{"formula": "trigonal ordered SnS1.5Te0.5", "sg": "No. 156", "case": "neutral sulfur antisite on the tin site (S(Sn)) (next to 6 S), relative to the pure elements, supercell of 24 atoms", "xc": "PET-OMAD-S (machine-learned potential)", "remark": "doubtful: it includes the strain energy of another functional's geometry", "formation energy [eV]": 2.7}
{"formula": "monoclinic Bi4Te3SSe2", "sg": "No. 6", "xc": "r²SCAN+D4", "calculated bandgap [eV]": 0.8}
{"formula": "Hf3S4Se2", "sg": "Cm", "case": "sheet, 2 layers", "xc": "LDA", "electron affinity [eV]": 5.4}
{"formula": "BaSr2Si6N2O12", "sg": "P-3", "xc": "PBEsol", "me* [mₑ]": 0.46}
{"formula": "NbFeSb", "sg": "F-43m", "case": "W substituting for Nb, 1 in 8", "xc": "r²SCAN", "remark": "doubtful", "net spin magnetization integrated over the cell [μB]": 0.258, "largest atomic spin magnetic moment [μB]": 0.118}
{"formula": "rhombohedral ordered PbSe0.5Te0.5", "sg": "No. 166", "xc": "PET-MAD-S 1.6 (machine-learned potential)", "volume per atom [Å³/atom]": 32}
{"formula": "gallium phosphide", "case": "neutral phosphorus vacancy (V(P)), periodic cell with 32 atoms", "xc": "PBE", "remark": "doubtful", "net spin magnetization integrated over the cell [μB]": 0.322, "largest atomic spin magnetic moment [μB]": 0.053}
{"formula": "cubic perovskite KMgF3", "sg": "Pm-3m", "case": "Al substituting for Mg, 1 in 7", "xc": "PET-OMat-S (machine-learned potential)", "substitutional energy [eV]": 2.4}
{"formula": "2H graphite (carbon)", "case": "sheet, 2-layer", "xc": "LDA", "remark": "doubtful", "E_vac − EF [eV]": 4.5, "lab value": "C (graphene, P63/mmc): work function 4.6 eV (monolayer)"}
{"formula": "tetragonal Ge5C", "sg": "No. 119", "xc": "r²SCAN", "unit-cell parameter a [Å]": 3.750, "unit cell dimension c [Å]": 16.11}
{"formula": "Co2Ni", "sg": "P-3m1", "xc": "SevenNet-0 (machine-learned potential)", "G_Hill [GPa]": 69.00, "Hill Young's modulus EH [GPa]": 182.9, "elastic stiffness coefficient c11 [GPa]": 295.3, "elastic stiffness coefficient c12 [GPa]": 141.9, "elastic stiffness coefficient c13 [GPa]": 99.44, "elastic stiffness coefficient c33 [GPa]": 297.5}
{"formula": "lithium fluoride", "case": "(110) surface plane, slab thickness = 12.9 Å", "xc": "HSE06@PBE", "calculated bandgap [eV]": 8.0, "lab value": "bulk LiF (Fm-3m): band gap 13.6 eV (direct, at zone centre)"}
{"formula": "orthorhombic Ga5AlAs6", "sg": "No. 21", "xc": "MACE-MPA-0+D3(BJ) (machine-learned potential)", "vt (polycrystal) [km s⁻¹]": 2.700, "Debye temperature derived from elastic moduli [K]": 316.2}
{"formula": "orthorhombic TiVNb2O8", "sg": "No. 71", "xc": "SevenNet-0 (machine-learned potential)", "bulk modulus K [GPa]": 157}
{"formula": "orthorhombic Ba3Al2Si2", "sg": "No. 71", "case": "germanium incorporated on the silicon sublattice (Ge(Si)), dopant: Ge, 10%", "xc": "PBEsol", "unit-cell parameter a [Å]": 4.266, "unit-cell edge length b [Å]": 5.019, "unit cell dimension c [Å]": 19.79, "mean distance between the dopant and its 2 nearest neighbours [Å]": 2.564, "ΔV_atom/V_atom [%]": 0.156}
{"formula": "tetragonal NiAl4", "sg": "No. 87", "case": "(110) surface plane, slab thickness = 13.0 Å", "xc": "PBEsol", "average DOS within approximately ±0.2 eV of the Fermi level [states/eV per atom]": 0.435}
{"formula": "trigonal HfSSe", "sg": "No. 156", "case": "sheet, 4-layer", "xc": "HSE06@PBE", "calculated bandgap [eV]": 1.4}
{"formula": "cubic KTl2Bi", "sg": "No. 225", "case": "(110) surface plane, slab thickness = 8.6 Å", "xc": "PBE+D3", "calculated bandgap [eV]": 0.0}
{"formula": "trigonal Li2SnN2", "sg": "No. 164", "xc": "PBEsol", "ΔEf [eV per atom]": -0.4}
{"formula": "rhombohedral BiSbTe3", "sg": "No. 160", "case": "sheet, 3-layer", "xc": "PBEsol+D3(BJ)", "remark": "doubtful", "electron affinity [eV]": 4.6}
{"formula": "WSe2", "case": "neutral W vacancy in a sheet, 36-atom cell, Se-rich", "xc": "r²SCAN", "remark": "doubtful: it includes the strain energy of another functional's geometry", "formation energy [eV]": 3.7}
{"formula": "zinc blende Si0.5Ge0.5", "case": "manganese incorporated on the silicon sublattice (Mn(Si)), 1 out of 16", "xc": "r²SCAN", "net spin magnetization integrated over the cell [μB]": 3, "largest atomic spin magnetic moment [μB]": 3.715}
{"formula": "monoclinic Ga4Al2PN5", "sg": "No. 5", "xc": "PBEsol", "volume per atom [Å³/atom]": 12}
{"formula": "CaCdF4", "sg": "Pmmn", "case": "(100) surface, 7.8 Å film", "xc": "PBE+D3", "remark": "doubtful: it includes the strain energy of another functional's geometry", "specific surface energy [J m-2]": 0.7}
{"formula": "CsRb3O4", "sg": "C2", "xc": "RPBE", "orientationally averaged effective hole mass (harmonic average) [mₑ]": 3.314, "largest normal-mode wavenumber at the simulation cell's Brillouin-zone center [cm⁻¹]": 741.1, "mixing energy relative to CsO and RbO in the Immm structure [meV atom⁻¹]": 3.769}
{"formula": "hcp palladium", "sg": "No. 194", "case": "(0001) surface plane, slab thickness = 6.8 Å", "xc": "LDA", "calculated bandgap [eV]": 0.0, "lab value": "bulk Pd (Fm-3m): band gap 0 eV (a metal, no gap)"}
{"formula": "low cristobalite (silica)", "xc": "r²SCAN", "remark": "doubtful: it includes the strain energy of another functional's geometry", "ΔEf [eV per atom]": -3.0, "lab value": "formation enthalpy -909 kJ/mol, or -3.14 eV/atom (α-cristobalite, 298 K)"}
{"formula": "rhombohedral bismuth telluride", "case": "sheet, 2-layer", "xc": "r²SCAN+D3(BJ)", "electron affinity [eV]": 4.4, "lab value": "Bi2Te3 (R-3m): electron affinity 5.2 eV"}
{"formula": "ScTlSe2", "sg": "R-3m", "case": "(11-20) surface, 7.8 Å film", "xc": "PBE", "electron affinity [eV]": 3.4}
{"formula": "tetragonal sodium tetraselenophosphate", "sg": "No. 114", "xc": "PET-OMAD-S (machine-learned potential)", "bulk modulus K [GPa]": 23}
{"formula": "trigonal AlB2P2As", "sg": "No. 156", "case": "(11-20) surface plane, slab thickness = 5.2 Å", "xc": "r²SCAN+D3(BJ)", "calculated bandgap [eV]": 0.0}
{"formula": "hexagonal Y3TiO6", "sg": "No. 189", "case": "phosphorus incorporated on the oxygen sublattice (P(O)) (next to 2 Ti), dopant: P, 5.56%", "xc": "r²SCAN+rVV10", "average DOS within approximately ±0.4 eV of the Fermi level [states/eV per atom]": 0.300, "spin polarization P close to the Fermi level [%]": 57.39, "net spin magnetization integrated over the cell [μB]": 1.726, "largest atomic spin magnetic moment [μB]": 0.497}